Simulation summary

1. ordered W0.75Mo0.25S2 [P-6m2]: DFT (LDA) calculated direct band gap 1.464 eV; vs lab value: W0.75Mo0.25S2 (alloy, P63/mmc): optical gap = 1.9 eV (1 layer, reflectance contrast at room temperature)